| formula | space group | theory | volume per atom [Å³/atom] | experimental value |
|---|---|---|---|---|
| InSnSe | R-3m | r²SCAN+rVV10 | 31.6 | - |
| Co3SiSn2 | P6/mmm | r²SCAN | 15.4 | - |
| Lu5Ir2 | C2/c | r²SCAN | 24.1 | volume 23.72 Å³/atom (diffraction) |
| NaLi3Ta4O12 | Im-3 | r²SCAN+rVV10 | 10.7 | - |
| IrMgRh6 | Fm-3m | GGA-PBEsol | 13.7 | - |
| HfHg | P4/nmm | r²SCAN | 21.4 | - |
| CuGaSbI | R3m | GGA-PBE | 29.7 | - |
| BeCl6Mg2 | C2 | r²SCAN+rVV10 | 20.5 | - |
| Cl4I3O4Tb5 | R-3 | r²SCAN+rVV10 | 26.3 | - |
| InPbSe2 | R-3m | r²SCAN | 27.1 | - |
| Al4C4In5Mg3 | P-3m1 | r²SCAN+rVV10 | 16.5 | - |
| LaLuPd2Si6 | P4mm | r²SCAN | 17.6 | - |
| ZnGa2P4 | P21 | r²SCAN | 20.1 | - |
| BrCuHgS | Pmn21 | r²SCAN+D4 | 24.5 | BrCuHgS (Pbam): volume 23.72 Å³/atom (diffraction) |
| AsSbZn | Pna21 | r²SCAN+D4 | 26.6 | - |
| BrMoSe | F-43m | optB86b-vdW | 21.9 | - |